DFT results

Calculations on cubic NiMo₃ (Pm3̄m, #221) with DFT-LDA yield a density of states within about 0.2 eV of the Fermi level of 0.777 states/eV per atom, a mean Fermi velocity of 5.560 10⁵ m/s, a shear modulus (Hill average) of 92.63 GPa, a Young's modulus (Hill average) of 250.2 GPa, an elastic constant C11 of 334.5 GPa and an elastic constant C12 of 251.3 GPa.
Calculations on orthorhombic W₃SnO₈ (Immm, #71) with DFT (PBEsol) yield a calculated band gap of 0.00 eV.
With r2SCAN meta-GGA, we obtain for hexagonal MoTaC₂ (P6̄m2, #187) (remark: without LO-TO splitting) a top optical phonon of 722 cm⁻¹.
Calculations on rutile SnO2 (P42/mnm) (-1% biaxial strain in the (001) plane) with HSE03 yield a calculated smallest direct gap of 2.596 eV. Experimentally, unstrained SnO2 (P42/mnm) has an optical gap of 3.63 eV (powder, diffuse reflectance).
Calculations on cubic ordered Cs₀.₇₅K₀.₂₅H (Pm3̄m, #221) with DFT (PBEsol) yield a transverse speed of sound in a polycrystal of 1.587 km/s and an elastic Debye temperature of 169.9 K.
With HSE06@PBE, we obtain for GaAlN2 (R3m) (at 4.5 GPa) a calculated smallest direct gap of 4.217 eV.
With vdW-DF-cx, we obtain for half-Heusler InLiGe an energy of formation of -0.25 eV per atom.
With DFT (PBE), we obtain for CsCl-type MgLu a volume of 25.7 Å³ per atom. Measurements on it find a volume of 25.89 Å³/atom (diffraction).
With DFT (PBEsol), we obtain for Li (Im-3m) (+1.6% biaxial strain in the (001) plane, other dimensions held) a resistivity from phonons at 300 K (in the basal plane) of 10.70 μΩ cm, a resistivity from phonons at 300 K (along c) of 11.02 μΩ cm, an electron-phonon coupling constant λ of 0.435 and an electrons' mean free path at 300 K of 11.60 nm. In experiments on unstrained Li (Im-3m), the resistivity is 8.55 μΩ cm (DC) and the resistivity is 8.55 μΩ cm (273 K, conductivity). In experiments on unstrained Li (phase not stated), the electron–phonon coupling constant is 0.41 (empirical, from tunnelling, Tc and specific heat).
With DFT (PBEsol), we obtain for hexagonal close-packed Y a density of 4.713 g/cm³, a mean distance to the nearest neighbour of 3.478 Å, a lattice constant a of 3.602 Å, a lattice constant c of 5.575 Å and a mean distance from the Y site to its 12 nearest neighbours of 3.540 Å. Experimentally, Y (P63/mmc) has a density of 4.47 g/cm³ (hcp, 298 K) and a = 3.645, c = 5.731 Å (α, hcp, 298 K).
With DFT (PBEsol), we obtain for cubic NiMgP (F4̄3m, #216) an energy of formation of -0.47 eV per atom.
Calculations on rutile GeO2 (P42/mnm) (+1% biaxial strain in the (001) plane) with DFT (PBEsol) yield an elastic constant C33 of 538.2 GPa, an elastic constant C44 of 134.1 GPa, an energy relative to the unstrained cell of 1.929 meV/atom, a mean in-plane stress, positive in tension of 3.331 GPa, a Poisson's ratio (Hill average) of 0.247 and a longitudinal speed of sound in a polycrystal of 7.906 km/s. When unstrained GeO2 (P42/mnm) is measured, the C33 is 599.4 GPa (single crystal, ultrasonics). When unstrained GeO2 (rutile structure, P42/mnm) is measured, the C44 is 161.5 GPa (298 K). When unstrained GeO2 (rutile, P42/mnm) is measured, the longitudinal speed of sound is 8.56 km/s (298 K). When unstrained GeO2 (tetragonal, P42/mnm) is measured, the Poisson's ratio is 0.26 (isotropic average).
Calculations on δ-Al₃Pd₂ (P3̄m1, #164) with r2SCAN meta-GGA yield a volume of 15.9 Å³ per atom.
Calculations on zinc-blende AlAs (F-43m) (at 2 GPa) with GW (G0W0@PBE) yield a calculated smallest direct gap of 3.193 eV. As measured, AlAs (F-43m) at ambient pressure has a smallest direct gap of 3.02 eV (298 K, at zone centre).
With MACE-MPA-0+D3(BJ) (machine-learned potential), we obtain for trigonal GaBP₂ (P3m1, #156) (+1% biaxial strain in the (0001) plane) a volume of 15.4 Å³ per atom.
With PET-OMAD-S (machine-learned potential), we obtain for Zn2TeSe (P-4m2) a bulk modulus of 55 GPa.